With rigid-ion Morse (force field), we obtain for monoclinic AlScO3 [C2/m] (under biaxial strain of -0.75% in the (001) plane) a V/N of 10.3 Å^3/atom. In experiments on unstrained AlScO3 (Pnma), the volume is 9.30 Å³/atom (diffraction).
With DFT-PBEsol, we obtain for tetragonal InGaN2 [P4/mmm] a V/N of 11.4 Å^3/atom.
Calculations on tetragonal Al5P2As3 [I-4m2] (under uniaxial strain of -1% in the [100] direction) with DFT-PBEsol yield a V/N of 21.8 Å^3/atom.
Calculations on Ta2O5 [Cmmm] with DFT (LDA) yield a V/N of 13.4 Å^3/atom. In the lab, Ta2O5 (Pmmm) shows a volume of 12.73 Å³/atom (diffraction).